Computed values

crystal  space group  system  measured  functional  remark  result
beta-Al9Cr3Si  -  -  -  GGA-PBE  -  largest local magnetic moment (spin contribution) 0.000 μB
Cs2InNiF6  Fm-3m  -  -  r²SCAN  -  largest local magnetic moment (spin contribution) 1.650 μB
VTi2WO8  Pm  -  -  HSE  -  largest local magnetic moment (spin contribution) 1.423 μB
Fe3MnCa6O12  C2  -  -  r²SCAN  -  largest local magnetic moment (spin contribution) 4.040 μB
FeKRb2F5  P4/mbm  -  -  PBE+U  -  largest local magnetic moment (spin contribution) 3.770 μB
Sn6Gd6Mg17C  Fm-3m  -  -  PBE+U  -  largest local magnetic moment (spin contribution) 6.980 μB
SnCe2S5  Pbam  -  ordered moment 1.15 μB (for Ce, in the basal plane, 1.8 K, SQUID magnetometry)  GGA-PBEsol  -  largest local magnetic moment (spin contribution) 0.605 μB
FeCa2SbO6  P2_1/m  ε_biax = +1.5% in the (100) plane  -  GGA-PBE  not the ground state  largest local magnetic moment (spin contribution) 3.902 μB; total energy per atom referenced to zero strain 3.476 meV/atom; mean in-plane stress σ∥ (positive = tensile) 3.473 GPa
CrZnY2O6  P2_1/c  -  -  r²SCAN  -  largest local magnetic moment (spin contribution) 2.030 μB
Mn2YLa2O7  Cmcm  -  -  PBE+U  -  largest local magnetic moment (spin contribution) 4.250 μB
Co4FeCrGe2  R-3m  -  -  GGA-PBEsol  -  largest local magnetic moment (spin contribution) 2.828 μB
Fe2Cd2OF6  Fd-3m  -  -  r²SCAN  -  largest local magnetic moment (spin contribution) 3.730 μB